Computed values

Au2I3Li (C2221) / r2SCAN+rVV10 / volume 32.2 Å³ per atom
As3BiGeRh6 (P-6m2) / r2SCAN / volume 15.7 Å³ per atom
Al5Mn2Th (Immm) / r2SCAN / volume 17.9 Å³ per atom
Cs2Sn2O3 (R-3m) / r2SCAN / volume 26.3 Å³ per atom; vs experiment: Cs2Sn2O3 (Pnma): volume = 26.63 Å³/atom (diffraction)
Cs3PdF5 (P4/mbm) / r2SCAN+rVV10 / volume 22.1 Å³ per atom
rock-salt scandium arsenide / r2SCAN / volume 20.5 Å³ per atom; vs experiment: volume = 20.39 Å³/atom (diffraction)
As2Cl8O3Te2 (P-43m) / r2SCAN+rVV10 / volume 29.1 Å³ per atom
Br4TeW (Cc) / r2SCAN+rVV10 / volume 31.6 Å³ per atom
NbO3Ra (R-3m) / r2SCAN / volume 15.0 Å³ per atom
antifluorite rubidium sulfide (Fm-3m) / r2SCAN+rVV10 / volume 38.1 Å³ per atom; vs experiment: volume = 37.31 Å³/atom (diffraction)
CNNaSe (R3m) / r2SCAN / volume 21.7 Å³ per atom
BeI4LiNa (I-4) / r2SCAN+rVV10 / volume 33.9 Å³ per atom
Au2LuSi2 (I4/mmm) / r2SCAN / volume 18.0 Å³ per atom
Br6Na2Zr (P-31m) / r2SCAN+rVV10 / volume 29.4 Å³ per atom
B2Ni3U (P6/mmm) / r2SCAN / volume 11.1 Å³ per atom
AgHgNO3 (Cm) / r2SCAN+D4 / volume 14.9 Å³ per atom